Calculated properties

formula  space group  case  theory  remark  result  experiment
Fe2Ni3Zn  P4/mmm, No. 123  -  PET-OMat-S (machine-learned potential)  -  Hill shear modulus 74.88 GPa; isotropic Young's modulus in the Voigt–Reuss–Hill (VRH) scheme 195.2 GPa; elastic stiffness c11 282.9 GPa; elastic stiffness c12 60.18 GPa; elastic stiffness c13 142.6 GPa; elastic stiffness c33 236.6 GPa  -
InAlAsSb  R3m  (11-20) surface, 4.3 Å film  PBE+D3  doubtful: it includes the strain energy of another functional's geometry  surface energy 0.59 J/m^2  -
TlGaSeTe  P-3m1  sheet, 1 layer  PBE+D3(BJ)  -  cleavage energy Ecl 0.35 J/m^2  -
Li  Fm-3m  -  DFT-PBEsol  -  cell volume per atom 20.4 A^3/atom  volume 21.35 Å³/atom (diffraction)